DFT results

ordered Zr0.5Ti0.5Si2 [C2/m, No. 12], biaxial ε∥ = -1%, (010) plane by DFT (PBEsol) => theoretical band-gap energy 0.00 eV
B3 ZnO by GW (G₀W₀@PBE) => theoretical band-gap energy 1.66 eV [expt.: band gap 3.27 eV (zinc blende)]
CuPt-ordered InAlP2 [R3m], -4.5% biaxial strain in the (0001) plane by HSE06@PBE => theoretical band-gap energy 1.50 eV [expt.: In0.5Al0.5P (zincblende random alloy, F-43m): smallest direct gap 2.6 eV (film, low-temperature optical absorption)]
TaSbO5 [I4mm, No. 107] by DFT (PBEsol) => theoretical band-gap energy 1.81 eV